Simulation summary

ZrCr₂MoN₄ (space group P-3m1), P3m1 order with 25% unlike pairs by DFT (LDA) -> near-Fermi-level density of states (DOS, window half-width ≈ 0.4 eV) 0.611 states/eV per atom, energy per atom referenced to the P3m1-ordered phase with 12% unlike pairs 15.50 meV per atom
PdAu (space group Imm2) by SevenNet-l3i5 (machine-learned potential) -> formation energy from the elements -0.09 eV/atom
ordered GaP₀.₂₅As₀.₇₅ (space group Pm) by DFT-PBEsol -> calculated band gap 0.69 eV; vs lab value: GaP0.25As0.75 (alloy, F-43m): band gap = 1.72 eV (film, photoluminescence)
51R-silicon carbide (space group R3m), -1% biaxial strain in the (0001) plane by SevenNet-0 (machine-learned potential) -> volume 10.3 Å^3/atom; vs lab value: unstrained SiC (51-layer polytype, R3m): volume = 10.34 Å³/atom (diffraction)
WSiC₂ (space group Cm) by PET-OMAD-S (machine-learned potential) -> volume 11.5 Å^3/atom
CdPt3 (space group Pm-3m), on the lattice of MnPt3 by MACE-MPA-0 (machine-learned potential) -> Voigt–Reuss–Hill shear modulus 85.49 GPa, Young's modulus E in the Hill approximation 232.1 GPa, elastic constant C11 338.3 GPa, elastic constant C12 237.3 GPa, elastic constant C44 121.7 GPa, Hill-averaged Poisson ratio 0.357
Ga2BAs3 (space group P3m1) by DFT-PBE -> Voigt–Reuss–Hill shear modulus 48.90 GPa, Young's modulus E in the Hill approximation 120.0 GPa, elastic constant C11 135.1 GPa, elastic constant C12 40.96 GPa, elastic constant C13 33.36 GPa, elastic constant C33 175.4 GPa
AuSn (space group P6₃/mmc), on the lattice of PtSn by DFT-PBEsol (remark: without LO-TO splitting) -> highest Γ-point phonon frequency 193 cm^-1